Compound  Symmetry  Case  experimental value  Method  Remark  Result
C12H4P2Se2  P-1  at 4 GPa  -  HSEsol  -  calculated minimum vertical band gap 0.875 eV
intermetallic TiTa4Cr5  P4/mmm, tetragonal  -  -  HSE06 hybrid DFT  -  N(E) within ~0.2 eV of E_F 0.953 states/eV per atom
VSi2C3  Cmc21, orthorhombic  -  -  TM  -  N(E) within ~0.4 eV of E_F 0.352 states/eV per atom; spin polarization near the Fermi level 65.18 %; maximum spin magnetic moment on a single atom 0.942 Bohr magnetons
intermetallic RuCuAl4  P4/mmm, tetragonal  -  -  MS2  -  N(E) within ~0.2 eV of E_F 0.455 states/eV per atom
Sn3Pt2Se10  P-3m1  +1% biaxial strain in the (0001) plane  -  r2SCAN+D3(BJ)  -  N(E) within ~0.4 eV of E_F 0.113 states/eV per atom; strain-induced change in total energy 2.190 meV/atom; direction-averaged in-plane stress σ_ip (positive for tension) 1.456 GPa
KLiCdO2 (potassium lithium cadmium oxide)  C2/m, monoclinic  -  -  r2SCAN50+SOC  -  calculated minimum vertical band gap 5.733 eV
Hg3BeS2Te2  R3m, rhombohedral  -  -  DFT (PBEsol)  -  frequency of the lowest Γ-point optical mode (negative values denote imaginary frequencies) 14.12 cm⁻¹
SrAl2O4 (strontium aluminum oxide)  P21, monoclinic  -  refractive index = 1.649 (at 589 nm, least principal value)  DFT (PBEsol)  -  strong-absorption edge at α = 10 × 10⁴ cm⁻¹ 5.624 eV; optical reflectivity at a wavelength of 589 nm 7.701 %; refractive index at 589 nm 1.768; extinction coefficient at 589 nm 0.000; refractive index at 193 nm 2.193; extinction coefficient at 193 nm 0.264
intermetallic Fe2Co2Al  R-3m, rhombohedral  -  -  r2SCAN meta-GGA  -  frequency of the lowest Γ-point optical mode (negative values denote imaginary frequencies) 213.9 cm⁻¹
SnPdTeSe3  P21, monoclinic  +2% [010] uniaxial strain  -  DFT (PBEsol)  -  N(E) within ~0.4 eV of E_F 0.349 states/eV per atom; strain-induced change in total energy 1.026 meV/atom; σ (uniaxial, tension positive) 0.539 GPa
intermetallic AgZn5  P4/mmm, tetragonal  -  -  DFT (PBEsol)  -  D_calc 8.306 g cm⁻³; nearest-neighbor distance averaged over all atoms 2.697 Å; cell length a 2.760 Å; c lattice constant 11.41 Å; mean Zn-site bond distance (CN = 12) 2.727 Å
Mn4Sc2SiGeC2  Amm2, orthorhombic  -  -  DFT-LDA  -  N(E) within ~0.2 eV of E_F 0.566 states/eV per atom; spin polarization near the Fermi level 0.13 %; maximum spin magnetic moment on a single atom 1.609 Bohr magnetons
Pt5NiSb (platinum nickel antimonide)  P4/mmm, tetragonal  -  -  DFT (PBEsol)  -  N(E) within ~0.4 eV of E_F 1.065 states/eV per atom; maximum spin magnetic moment on a single atom 0.625 Bohr magnetons; orbital contribution to the magnetic moment of the most magnetic element -0.013 Bohr magnetons
KInBiH (potassium indium bismuth hydride)  P3m1, trigonal  -  -  vdW-DF3-opt1  doubtful: the gap is so narrow that the bands may be crossed or inverted  calculated minimum vertical band gap 0.033 eV
PdSnTe3Se  P3m1, trigonal  (0001) in-plane biaxial strain of -0.75%  -  MACE-MPA-0 (machine-learned potential)  -  mean atomic volume 26.5 Å^3/atom
PbHfO3 (lead hafnium oxide)  I4/m, tetragonal  at 5 gigapascals  PbHfO3 (perovskite, Pbam) at ambient pressure: band gap = 3.4 eV (optical measurement)  GW (G₀W₀@r2SCAN)  -  calculated bandgap energy 3.18 eV